Formula, Symmetry, System, experimental value, Functional, Remark, Atomic volume [Å³ per atom]
YBiO2S, P3m1, -, -, MACE-MPA-0+D3(BJ) (machine-learned potential), -, 17.3
In4Al2PSb5, "P3m1, trigonal", -1.5% (0001) biaxial strain, -, PET-OMat-S (machine-learned potential), -, 31.9
ordered CaCdSi0.25Ge0.75, "I4mm, tetragonal", -, -, r2SCAN+D3(BJ)-ATM, -, 23.2
Li2O (dilithium oxide), "P4_2/mnm, tetragonal", +1% (001) biaxial strain, unstrained Li2O (Fm-3m): volume = 8.19 Å³/atom (diffraction), rigid-ion Morse (force field), -, 10.1
AuCu2SbS4, "I-42m, tetragonal", uniaxial [001] strain of -1%, -, HSE06, -, 20.9
InGa2N3, "I-4m2, tetragonal", uniaxial [001] strain of +3%, -, r²SCAN, -, 12.8
CaAg4P2, "Cmmm, orthorhombic", under an applied pressure of 10 GPa, -, HSE06, -, 16.8
La2AgCd3, P-6m2, -, -, HISS+SOC, -, 26.5
TlInBr3, "R3, rhombohedral", -, -, PET-OMAD-S (machine-learned potential), -, 35.3
B1 indium mononitride, -, -1.6% (110) biaxial strain, unstrained InN (P63mc): volume = 15.39 Å³/atom (diffraction), PBEsol, -, 12.3
Z-phase TaCrN, "P4/nmm, tetragonal", +0.5% (100) biaxial strain, -, r²SCAN, -, 11.1
Cu2CdGeSSe3, "Cm, monoclinic", under an applied pressure of 4 GPa, -, LDA, -, 20.6
YFe2GeSi, "I4mm, tetragonal", -0.75% (001) biaxial strain, -, r²SCAN, doubtful: it relaxed to a cell whose proportions differ from the given one's by over 8%, 16.0
In2Al2NP3, "Pmm2, orthorhombic", uniaxial [010] strain of -1.5%, -, r²SCAN, -, 19.8
LaAgTe, "P4/nmm, tetragonal", uniaxial [100] strain of -1.5%, -, PBEsol, -, 28.1
MoSnO4, "P2_13, cubic", +3% (001) biaxial strain, -, PET-OMat-S (machine-learned potential), -, 19.0
PtSb2 (platinum diantimonide), "Fm-3m, cubic", -, PtSb2 (Pa-3): volume = 22.28 Å³/atom (diffraction), HSEsol, -, 23.1
BaNi2Sn2O7, "I4/mmm, tetragonal", -, -, optPBE-vdW, not the ground state, 12.7
La2PdZn2, "C2/m, monoclinic", -, -, HSE06, -, 23.3
Sn3PtO8, Immm, -, -, PBEsol, -, 11.9
Pb3ZnSTe3, "Amm2, orthorhombic", -, -, HSE06, -, 32.5
Ca2BiSb2, "Immm, orthorhombic", -2.4% (100) biaxial strain, -, PBEsol, -, 28.7
delafossite silver indium oxide, "R-3m, rhombohedral", -, volume = 14.63 Å³/atom (diffraction), HSE06, -, 14.8
CaAu4P2, "R-3m, rhombohedral", -, -, AM05, -, 18.2
Ta2GaC MAX phase, "P6_3/mmc, hexagonal", uniaxial [1-100] strain of +1.2%, -, r2SCAN+SOC, -, 14.2
HfPdAl2, "P4/mmm, tetragonal", -, -, HSE06, -, 16.6
Mo7Ir, "Pm-3, cubic", -, -, PET-MAD-S 1.6 (machine-learned potential), -, 15.5
Co3PtN, Pm-3m, -1% biaxial strain in the (001) plane, -, SevenNet-0 (machine-learned potential), -, 10.4
SrCaNBr, R-3m, -, -, SCAN+rVV10, -, 22.1
Ti2MoAlN2, "Imm2, orthorhombic", under an applied pressure of 4 GPa, -, r2SCAN+SOC, -, 11.8
YZrSb2, "C2/m, monoclinic", -, -, r²SCAN, -, 27.1
Zn2Sn2AsBi3, C2, -, -, HISS, -, 31.5